monoclinic sodium bismuth titanate (C2/m) by HSE -> volume 15.3 Å³/atom
cubic silicon diselenide (Fd-3m) by AM05 -> volume 49.6 Å³/atom; vs measured: SiSe2 (Ibam): volume 28.25 Å³/atom (diffraction)